DFT results

## PrNi4Sn2 [I4/mcm]
r²SCAN results
mean atomic volume: 16.5 A^3/atom

## Mg<sub>3</sub>SiO<sub>4</sub>F<sub>2</sub> [Pnma]
r²SCAN results
mean atomic volume: 10.5 A^3/atom
expt.: volume 10.38 Å³/atom (296 K, diffraction)

## In [C2/m]
r²SCAN+rVV10 results
mean atomic volume: 26.0 A^3/atom
expt.: In (I4/mmm): volume 25.49 Å³/atom (diffraction)

## Hf<sub>2</sub>ZrTiH<sub>4</sub> [Cmmm]
r²SCAN results
mean atomic volume: 12.0 A^3/atom

## HgNiF<sub>6</sub> [R-3m]
r²SCAN+U results
mean atomic volume: 11.5 A^3/atom

## Pd3AuH [Pm-3m]
r²SCAN results
mean atomic volume: 12.9 A^3/atom

## NaMn<sub>2</sub>SbSe [P4mm]
r²SCAN results
mean atomic volume: 26.7 A^3/atom

## BaHgIn3 [I4mm]
r²SCAN+rVV10 results
mean atomic volume: 28.8 A^3/atom

## LiN [P6/m]
r²SCAN results
mean atomic volume: 10.3 A^3/atom

## NaAlSiO<sub>4</sub> [Cc]
HSE results
mean atomic volume: 13.2 A^3/atom
expt.: NaAlSiO4 (P32): volume 13.44 Å³/atom (300 K, diffraction)

## SrPtGe [P213]
r²SCAN results
mean atomic volume: 24.2 A^3/atom

## K<sub>3</sub>Pt<sub>4</sub>Au<sub>11</sub> [P6/mmm]
r²SCAN results
mean atomic volume: 20.8 A^3/atom

## Li<sub>2</sub>SeCl<sub>6</sub> [P-31m]
r²SCAN+rVV10 results
mean atomic volume: 21.8 A^3/atom

## Pd<sub>3</sub>Sb [Fm-3m]
r²SCAN results
mean atomic volume: 16.3 A^3/atom

## RbBO<sub>2</sub> [R-3m]
r²SCAN results
mean atomic volume: 21.9 A^3/atom
expt.: RbBO2 (R-3c): volume 16.12 Å³/atom (293 K, diffraction)

## RaBaCu4As4 [P4mm]
r²SCAN results
mean atomic volume: 20.4 A^3/atom

## Cs<sub>2</sub>SnGeI<sub>6</sub> [Cm]
r²SCAN+rVV10 results
mean atomic volume: 44.6 A^3/atom

## Cd<sub>3</sub>Sb<sub>2</sub>Se<sub>6</sub> [I-43m]
r²SCAN+rVV10 results
mean atomic volume: 31.8 A^3/atom

## Zr4RhCu [P4/mmm]
r²SCAN results
mean atomic volume: 19.4 A^3/atom

## CdSnSiS<sub>4</sub> [I-4]
r²SCAN+rVV10 results
mean atomic volume: 22.6 A^3/atom

## HgInAlS4 [I-4]
HSE results
mean atomic volume: 24.9 A^3/atom

## SrCdBiH [P3m1]
r²SCAN results
mean atomic volume: 25.2 A^3/atom

## Nb<sub>11</sub>Pt<sub>5</sub> [I-42m]
r²SCAN results
mean atomic volume: 17.1 A^3/atom

## D022 TaGa<sub>3</sub>
GGA-PBEsol results
mean atomic volume: 15.4 A^3/atom
expt.: volume 16.05 Å³/atom (diffraction)

## Ca<sub>2</sub>FeN<sub>2</sub> [C2/m]
r²SCAN results
mean atomic volume: 15.6 A^3/atom

## KSrPS<sub>4</sub> [Pnma]
r²SCAN+rVV10 results
mean atomic volume: 25.8 A^3/atom
expt.: volume 26.11 Å³/atom (220 K, diffraction)

## TaNbTe<sub>4</sub> [P2/m]
LDA results
mean atomic volume: 24.9 A^3/atom

## Cs<sub>2</sub>InCrI<sub>6</sub> [Fm-3m]
r²SCAN results
mean atomic volume: 42.8 A^3/atom

## Na<sub>2</sub>Li<sub>7</sub>As<sub>3</sub> [I4/mmm]
r²SCAN results
mean atomic volume: 15.7 A^3/atom

## NaDyPb<sub>2</sub> [P4/mmm]
r²SCAN results
mean atomic volume: 28.4 A^3/atom

## AgAuAl<sub>2</sub>Te<sub>4</sub> [I-4]
r²SCAN results
mean atomic volume: 30.3 A^3/atom

## chalcopyrite LiInS2 [I-42d]
r²SCAN results
mean atomic volume: 22.8 A^3/atom
expt.: LiInS2 (Pna21): volume 22.43 Å³/atom (diffraction)